In<sub>2</sub>GaP<sub>2</sub>As (Cm) by r2SCAN → hole eff. mass (directional harmonic avg.) 0.147 mₑ
ilmenite NiTiO<sub>3</sub> (R-3), under uniaxial strain of -2% in the [0001] direction by HSE06 → mean lateral strain ε<sub>lat</sub> 0.458 %
SrCrO<sub>2</sub> (P4/mmm) by PBEsol+U → net magnetization 0.00 Bohr magnetons per atom
K<sub>2</sub>SBr<sub>3</sub>Cl<sub>3</sub> (Fmm2) by r2SCAN → threshold energy for strong absorption (10 per micrometer) 2.216 eV, reflectance (589 nm) 27.96 %, optical constant n at 589 nm 3.236, extinction coefficient κ (λ = 589 nm) 0.149, optical constant n at 193 nm 1.458, extinction coefficient κ (λ = 193 nm) 0.039
TiO2 (Fd-3m) by PBEsol → volume per atom 24.2 Å³ per atom [experimental value: TiO2 (P42/mnm): volume 10.39 Å³/atom (300 K, diffraction)]
CdSnGePAs (P1) by LDA → lowest q = 0 optical phonon frequency ν<sub>opt</sub> (minus sign if imaginary) 33.11 cm-1
CeFeGe<sub>2</sub> (Cmcm) by PBEsol → heat of formation -0.55 eV/atom
InB<sub>3</sub>N<sub>2</sub>P<sub>2</sub> (Pmm2), +1.5% equibiaxial strain in (010) by AK13 → reflectance (589 nm) 28.69 %, optical constant n at 589 nm 2.772, extinction coefficient κ (λ = 589 nm) 1.149, optical constant n at 193 nm 2.657, extinction coefficient κ (λ = 193 nm) 0.656
EuAuZn₂Ge (I4mm) by PBEsol+SOC → net magnetization 1.35 Bohr magnetons per atom
AgCu<sub>4</sub>CoSn<sub>2</sub> (Pmm2), (010)-plane biaxial strain: +2%, cell clamped out of plane by optPBE-vdW → average in-plane stress (tensile positive) 3.971 GPa
C5H3At2N (Fmm2), on the lattice of C5H3I2N by rVV10 → bulk modulus 20 GPa
C<sub>10</sub>H<sub>15</sub>N<sub>3</sub>S<sub>8</sub> (P1) by rVV10 → volume per atom 12.7 Å³ per atom